Compound & Space group & System & Theory & Remark & Result & experiment \\
\hline
In$_3$Ga$_2$AlAsN$_5$ & P3m1 & - & PET-MAD-S 1.6 (machine-learned potential) & - & elastic stiffness coefficient c$_{44}$ 53.92 GPa; maximum phonon frequency at Γ (simulation cell) 784.1 cm^-1; enthalpy of mixing ΔH$_{mix}$ from the P3m1 end members In$_3$Ga$_2$AlAs$_6$ and In$_3$Ga$_2$AlN$_6$ 156.8 meV per atom & - \\
HfVS$_4$ & P2/m & - & PBE+D3(BJ) & - & ΔE$_f$ -1.3 eV/atom & - \\
γ-GaSe & R3m & two-dimensional crystal, 2-layer & optB88-vdW & - & ionisation energy 5.8 eV & GaSe (P-6m2): ionisation energy 5.4 eV (ultraviolet photoemission in ultrahigh vacuum) \\
B20 CoSi & P213 & Zn substituting for Co, 1 in 16 & DFT-PBEsol & - & unit-cell edge length a 4.412 angstrom; average nearest-neighbor distance at the 13-coordinate dopant site 2.564 angstrom; per-atom volume change ΔV/V$_0$ 1.731 % & - \\
Ag3Cu3Sn2 & Pmm2 & In substituting for Sn (site 2 of 2), 25% In & DFT-PBE & doubtful & near-Fermi-level density of states (DOS, window half-width ≈ 0.4 eV) 0.261 states/eV per atom & - \\
HfZrO$_4$ & P2$_1$/m & - & SevenNet-l3i5+D3(BJ) (machine-learned potential) & - & mean atomic volume 11 Å3/atom & - \\
W$_2$S$_3$Se & P-6m2 & neutral W vacancy (site 3 of 3), periodic cell with 36 atoms & PBE+D3(BJ) & doubtful: the moment doesn't fit the electron count, so bands are partly filled on this k-mesh & total magnetic moment per cell 0.623 μB; maximum atom-resolved spin moment 0.074 μB & - \\
WMoSi$_4$(010) surface & Cmmm & 15.8 Å thick film & DFT-PBE & - & surface energy σ 2.4 J m⁻² & - \\